Computed values

Ir2YO6 [No. 162] | HSE | mean atomic volume: 12.4 Å^3/atom
chalcopyrite-ordered InGaAs2 | r²SCAN | mean atomic volume: 25.5 Å^3/atom
BaPtAl2 [No. 63] | r²SCAN | mean atomic volume: 24.5 Å^3/atom
AgInZrTe3 [No. 11] | GGA-PBEsol | mean atomic volume: 28.0 Å^3/atom
MgHfAs2 [No. 160] | PET-OMAD-S (machine-learned potential) | mean atomic volume: 20.5 Å^3/atom
Ba2PrSbO6 [No. 148] | GGA-PBEsol | mean atomic volume: 15.5 Å^3/atom
Ta3NbC2N2 [No. 25] | r²SCAN | mean atomic volume: 11.1 Å^3/atom
PbCdZn2Se4 [No. 82] | MACE-MPA-0+D3(BJ) (machine-learned potential) | mean atomic volume: 27.8 Å^3/atom
RuPb8 [P-62m] | GGA-PBEsol | mean atomic volume: 27.5 Å^3/atom
Sr5Pb3O8 [No. 44] | r2SCAN+rVV10 | mean atomic volume: 17.3 Å^3/atom
AgSbSe [No. 62] | r²SCAN | mean atomic volume: 29.5 Å^3/atom
MnRh6Cd4In [Amm2] | r²SCAN | mean atomic volume: 16.1 Å^3/atom
FeCo4Sb4 [I4/m] | SevenNet-l3i5 (machine-learned potential) | mean atomic volume: 17.0 Å^3/atom
Cd8Zn2SeS7Te2 [No. 5] | SevenNet-0 (machine-learned potential) | mean atomic volume: 27.0 Å^3/atom
Tb3Y2Ru2O12 [No. 12] | SevenNet-l3i5 (machine-learned potential) | mean atomic volume: 13.4 Å^3/atom
NaFeF3 [Pnma] | MACE-MPA-0 (machine-learned potential) | mean atomic volume: 12.9 Å^3/atom [experimental value: NaFeF3 (Cmcm): volume = 11.95 Å³/atom (300 K, diffraction)]